Q: What does HSE06+D3(BJ) give for C3H9ISn (P21/m, monoclinic) (at 1.5 GPa)?
A: The volume per atom is 11.5 A^3/atom.

As measured, NiYSb (F-43m) has a volume of 20.96 Å³/atom (diffraction).
Task: estimate the LDA result for half-Heusler NiYSb.
Answer: volume per atom 20.0 A^3/atom

As measured, ZrCaO3 (Pm-3m) has a volume of 12.99 Å³/atom (diffraction).
Task: estimate the r2SCAN result for ZrCaO3 (I4/mcm, tetragonal).
Answer: volume per atom 13.2 A^3/atom

Task: estimate the r2SCAN result for SiGeS4 (I-4, tetragonal) (-3% biaxial strain in the (100) plane).
Answer: volume per atom 22.1 A^3/atom

Task: estimate the PET-OMat-S (machine-learned potential) result for AlIn3NAs3 (P3m1, trigonal) (+1.2% biaxial strain in the (0001) plane).
Answer: volume per atom 24.9 A^3/atom

Task: estimate the PBEsol result for PdV2Si2 (P4/mbm, tetragonal) (-0.75% biaxial strain in the (001) plane).
Answer: volume per atom 13.2 A^3/atom

Task: estimate the PBEsol result for Zn3Cd2MgS6 (P3m1, trigonal) (+1% biaxial strain in the (11-20) plane).
Answer: volume per atom 21.8 A^3/atom

Q: What does SevenNet-l3i5 (machine-learned potential) give for Sn4Zn2Ba3 (C2/m, monoclinic) (-1% biaxial strain in the (001) plane)?
A: The volume per atom is 33.1 A^3/atom.

Q: What does MACE-MPA-0+D3(BJ) (machine-learned potential) give for Mg3Nb2O8 (C2/m)?
A: The volume per atom is 12.0 A^3/atom.

Q: What does r²SCAN+D3(BJ) give for W3NbSSe7 (P3m1, trigonal) (at 3 GPa)?
A: The volume per atom is 19.5 A^3/atom.

Q: What does EAM (force field) give for PdPtFe6 (Fm-3m, cubic) (+0.5% uniaxial strain along [001])?
A: The volume per atom is 12.3 A^3/atom.

Q: What does PET-OMat-S (machine-learned potential) give for PdNiCo10Mn8 (I4/mmm, tetragonal) (+2.4% biaxial strain in the (001) plane)?
A: The volume per atom is 11.9 A^3/atom.

Task: estimate the PBEsol result for Ag2CoSc3 (P4/mmm, tetragonal) (+1.5% biaxial strain in the (001) plane).
Answer: volume per atom 17.9 A^3/atom

Task: estimate the r²SCAN+D3(BJ) result for C12Cl8N4O2 (C2/m, monoclinic).
Answer: volume per atom 15.8 A^3/atom

Task: estimate the r2SCAN result for SnPb4Se3Te2 (I4mm, tetragonal) (+2% biaxial strain in the (001) plane).
Answer: volume per atom 32.6 A^3/atom

Q: What does r2SCAN give for Ni3Cu3Ga2 (Pmmm) (+3% biaxial strain in the (010) plane)?
A: The volume per atom is 11.8 A^3/atom.

Q: What does PBEsol give for Ga5NP2As2 (R3m)?
A: The volume per atom is 19.3 A^3/atom.

Task: estimate the r2SCAN result for HfNb6C2N5 (Imm2).
Answer: volume per atom 11.1 A^3/atom

Task: estimate the PBEsol result for BaMg3O4 (Cmmm).
Answer: volume per atom 12.4 A^3/atom

Experimentally, VO2 (P42/mnm) has a volume of 9.77 Å³/atom (diffraction).
Q: What does PBEsol give for rutile VO2 (P42/mnm, tetragonal) (spins parallel)?
A: The volume per atom is 9.6 A^3/atom.

Task: estimate the PBEsol result for GeRuSi (Pnma, orthorhombic).
Answer: volume per atom 14.5 A^3/atom

Task: estimate the LAK result for SnMg2SiN4 (I-42m, tetragonal) (+0.5% uniaxial strain along [001]).
Answer: volume per atom 12.2 A^3/atom

Measurements on SnF4 (I4/mmm) find a volume of 13.01 Å³/atom (diffraction).
Q: What does PET-OMAD-S+D3(BJ) (machine-learned potential) give for SnF4 (C2/c, monoclinic)?
A: The volume per atom is 11.0 A^3/atom.

Task: estimate the mBEEF result for In6N4PAs (P3m1) (+2% biaxial strain in the (0001) plane).
Answer: volume per atom 19.5 A^3/atom

Task: estimate the LDA result for LiTiRhSn (F-43m).
Answer: volume per atom 14.7 A^3/atom

In the lab, unstrained ZnTe (P63mc) shows a volume of 27.59 Å³/atom (diffraction).
Q: What does LDA give for hexagonal ZnTe (P63mc, hexagonal) (-1% uniaxial strain along [11-20])?
A: The volume per atom is 27.7 A^3/atom.

Q: What does PBEsol give for FeCe2Ge4 (Amm2, orthorhombic)?
A: The volume per atom is 19.4 A^3/atom.

Q: What does r2SCAN give for Pd6MnZr (P4/mmm, tetragonal)?
A: The volume per atom is 15.5 A^3/atom.

Task: estimate the r2SCAN result for Ni3PdPtFe5 (Amm2, orthorhombic).
Answer: volume per atom 12.3 A^3/atom

Task: estimate the r2SCAN result for In6AlSb3As4 (R3m).
Answer: volume per atom 24.6 A^3/atom

Q: What does r²SCAN+D3(BJ) give for BiSb3Se3 (R-3m, rhombohedral)?
A: The volume per atom is 29.0 A^3/atom.

Q: What does MACE-MPA-0 (machine-learned potential) give for Zn3PdBa (Pm-3m, cubic) (at 2 GPa)?
A: The volume per atom is 23.7 A^3/atom.